Benchmark for CH4AgClN2S (Pbca)

### Volume
| source | value | notes |
|---|---|---|
| r2SCAN+rVV10 | 12.17 Å³/atom | calculated |
| measured | 12.47 Å³/atom | 100 K, diffraction |